rVV10 predicts that S1 Se2 Te1 Zr2 (space group P3m1) has a calculated energy gap of 0.0 eV.
HSE06@PBE predicts that a freestanding sheet of Hf1 O1 Se1 has a calculated energy gap of 1.9 eV.
GGA-PBEsol predicts that Al1 Cl12 K4 Ta1 (space group R-3m) has a calculated energy gap of 1.3 eV.
HSEsol predicts that hafnium germanate (space group Cmmm) (+1.8% [001]/[100] shear strain) has a calculated energy gap of 3.2 eV.
GGA-PBEsol gives Pt5Se4 (space group P21/c) (-4.5% biaxial strain in the (001) plane) a calculated energy gap of 0.0 eV.
GGA-PBEsol gives O9 Pb3 Ti2 Zr1 (space group Pm) ([010] axis strained uniaxially by -1.5%) a calculated energy gap of 2.0 eV.
optB88-vdW gives Ge3 N8 Si3 (space group R3) (+2.4% equibiaxial strain in (10-10)) a calculated energy gap of 2.4 eV.
In the lab, unstrained SiC (hexagonal, P63mc) shows a band gap of 2.86 eV (single crystal, 300 K, indirect, optical absorption). HSE06@PBE gives 19H-SiC (space group P3m1) (-2.4% biaxial strain in the (0001) plane) a calculated energy gap of 2.8 eV.
PBE+D3(BJ) gives Se1 Te1 W1 (space group P-6m2) a calculated energy gap of 0.7 eV.
DFT-LDA predicts that YSc2GaN4 (space group I4/mmm) has a calculated energy gap of 0.4 eV.
Measurements on SnO2 (P42/mnm) find a band gap of 3.6 eV (n-type). HSE06@PBE gives tin dioxide (space group Fddd) a calculated energy gap of 3.7 eV.
As measured, Mg0.5Zn0.5O (alloy) has a band gap of 4.5 eV (film, metastable solid solution). HSE06@PBE gives Mg1 O2 Zn1 (space group Pmn2₁) ([010] axis strained uniaxially by -2%) a calculated energy gap of 3.6 eV.
HSE06@PBE predicts that BaSrHf2O6 (space group P4/mmm) (+1.2% shear strain between [110] and [001]) has a calculated energy gap of 5.4 eV.
GGA-PBEsol gives Al2 As2 In1 Sb1 (space group Imm2) ([001] axis strained uniaxially by -3%) a calculated energy gap of 0.5 eV.
PBE+D3(BJ) gives B3 In1 N2 P2 (space group Cm) a calculated energy gap of 0.0 eV.
GGA-PBEsol gives lanthanum yttrium oxide (space group P3m1) ([0001] axis strained uniaxially by +1%) a calculated energy gap of 3.8 eV.
GGA-PBE predicts that Al2 C4 Ta3 Ti3 (space group P3m1) (-0.5% equibiaxial strain in (10-10)) has a calculated energy gap of 0.0 eV.
As measured, ZrO2 (P21/c) at ambient pressure has a band gap of 5.5 eV. GGA-PBEsol gives monoclinic zirconia (under 16 GPa) a calculated energy gap of 4.3 eV.
DFT-LDA gives O9 Pb1 Sr3 Ti2 (space group P-3m1) a calculated energy gap of 2.7 eV.
Experimentally, unstrained BiTeCl (polar hexagonal layered, P63mc) has a band gap of 0.7 eV (optical spectroscopy). DFT-LDA predicts that bismuth tellurochloride (space group P6₃mc) (+2% equibiaxial strain in (0001)) has a calculated energy gap of 0.8 eV.
r²SCAN predicts that L10 PtHg has a calculated energy gap of 0.0 eV.
GLLB-SC gives alpha-cesium lead bromide a calculated energy gap of 3.0 eV.
DFT-LDA predicts that Co4 Ga1 Ge3 (space group Pmc2₁) has a calculated energy gap of 0.0 eV.
r²SCAN gives Mn2STe (space group P3m1) (on the lattice of Cd2STe) a calculated energy gap of 0.4 eV.
When BaTiO3 (perovskite, P4mm) is measured, the band gap is 3.3 eV (approximate). GW (G0W0@LDA) gives rhombohedral BaTiO3 (space group R3m) a calculated energy gap of 4.0 eV.
MS2 gives InAl7N8 (space group P3m1) a calculated energy gap of 1.5 eV.
r²SCANh predicts that Ca2 Mn1 O8 Ti2 (space group C2/m) (+2% biaxial strain in (001), no Poisson relaxation) has a calculated energy gap of 3.5 eV.
HSE03 gives Ba2 O9 Sr1 Ti3 (space group Cmmm) ([010] axis strained uniaxially by -3.6%) a calculated energy gap of 2.8 eV.
DFT-LDA gives F8 Hf1 Zr1 (space group P2) a calculated energy gap of 5.6 eV.
GGA-PBEsol predicts that O6 Sr2 Ti1 Zr1 (space group P4mm) has a calculated energy gap of 1.9 eV.
HSE gives a freestanding sheet of Mo1 S1 Se1 a calculated energy gap of 2.0 eV.
GGA-PBEsol predicts that In1 Se1 Te1 Tl1 (space group Ima2) (-2% equibiaxial strain in (010)) has a calculated energy gap of 0.2 eV.